{"compound": "hexagonal NaBeP", "space_group": "P6̄m2", "method": "r²SCAN", "computed smallest direct gap [eV]": 2.070}
{"compound": "HfPtS2Se2", "space_group": "C2/m", "method": "HSE06", "computed smallest direct gap [eV]": 1.242}
{"compound": "triclinic AgGaGeSeS₃", "space_group": "P1", "method": "HSE06", "computed smallest direct gap [eV]": 2.973}
{"compound": "monoclinic SrSnHgO₂Br₂", "space_group": "Cm", "system": "in the SrSnHgO₂Cl₂ lattice", "method": "HSE06", "computed smallest direct gap [eV]": 3.166}
{"compound": "In3Ga2P3As2", "space_group": "Imm2", "method": "r²SCAN+D4", "computed smallest direct gap [eV]": 0.856}
{"compound": "NaLuAs2O7", "space_group": "C2", "system": "on the lattice of NaScAs2O7", "method": "HSE06", "computed smallest direct gap [eV]": 5.936}
{"compound": "rhombohedral ZrS₂", "space_group": "R3̄m", "system": "biaxial ε∥ = +3%, (0001) plane", "method": "r²SCAN0", "computed smallest direct gap [eV]": 3.150}
{"compound": "trigonal ZnTe", "space_group": "P3m1", "method": "HSE06", "computed smallest direct gap [eV]": 2.246, "observed": "ZnTe (F-43m): band gap = 2.2 eV (approximate)"}
{"compound": "Mg2Zn3Te5", "space_group": "I-4m2", "system": "-0.75% uniaxial strain along [110]", "method": "r²SCAN", "computed smallest direct gap [eV]": 2.042}
{"compound": "trigonal In₄GaAlAs₆", "space_group": "P3m1", "method": "HSE06", "computed smallest direct gap [eV]": 0.608}
{"compound": "rhombohedral Cd₂SeTe", "space_group": "R3m", "system": "under uniaxial strain of +1% in the [0001] direction", "method": "HSE06", "computed smallest direct gap [eV]": 0.999}
{"compound": "trigonal B₃GaP₄", "space_group": "P3m1", "method": "HISS+SOC", "remark": "doubtful", "computed smallest direct gap [eV]": 1.932}
{"compound": "orthorhombic SnS₂", "space_group": "Pna2₁", "method": "DD-RSH-CAM", "computed smallest direct gap [eV]": 3.505, "observed": "SnS2 (P-3m1): smallest direct gap = 2.88 eV (optical measurement)"}
{"compound": "trigonal Cd₅MgS₄Te₂", "space_group": "P3m1", "method": "LAK", "computed smallest direct gap [eV]": 0.520}
{"compound": "tetragonal SrAl₂S₄", "space_group": "I422", "system": "biaxial ε∥ = +1.6%, (110) plane", "method": "QSGW", "computed smallest direct gap [eV]": 5.955}
{"compound": "stannite Cu₂ZnGeS₄", "space_group": "I4̄2m", "system": "in the Cu₂ZnSnS₄ lattice", "method": "HISS", "computed smallest direct gap [eV]": 1.892, "observed": "unstrained Cu2ZnGeS4 (stannite, I-42m): band gap = 2.25 eV (300 K, direct)"}